Computed values

1. rhombohedral ordered HgSe0.25Te0.75 in R3m, rhombohedral: Stillinger-Weber (force field) lowest q = 0 optical phonon frequency ν_opt (minus sign if imaginary) 26.52 cm⁻¹
2. trigonal VGaRb4F12 in P-3m1, trigonal, -1.5% axial strain in the [0001] direction: PBEsol (remark: doubtful) hole effective mass (harmonic mean over directions) 6.403 m0
3. Pt2Ge in P63/mmc, at 1.5 GPa: PBEsol density of states within about 0.2 eV of the Fermi energy 0.539 states/eV per atom
4. trigonal ordered In0.25Ga0.75Se in P3m1, trigonal: PET-MAD-S 1.6+D3(BJ) (machine-learned potential) bulk modulus 32 GPa
5. TiTaO4 in Cmmm, -3% uniaxial strain along [010], other dimensions held: PBE average nearest-neighbour interatomic distance 1.990 Å, minimum first-shell coordination distance d_min of Ti 1.976 Å, maximum first-shell bond length around titanium 2.017 Å
6. trigonal ordered Mg0.5Cd0.5 in P3m1, trigonal, +4.5% equibiaxial strain in (0001), other strain components zero: WC (remark: doubtful: the k-mesh, or the interpolation on it, may be too coarse) density of states within about 0.2 eV of the Fermi energy 0.442 states/eV per atom
7. orthorhombic NiGe in Pnma, orthorhombic, -2.25% [100] uniaxial strain, lateral dimensions fixed: PBE density of states within about 0.2 eV of the Fermi energy 0.323 states/eV per atom, strain energy per atom 5.609 meV/atom, uniaxial stress (tension positive) -5.436 GPa
8. β-quartz GeO2 in P6_222, hexagonal: PET-MAD-S 1.6 (machine-learned potential) average volume per atom 16.4 Å3/atom; vs expt.: GeO2 (P42/mnm): volume = 9.26 Å³/atom (diffraction)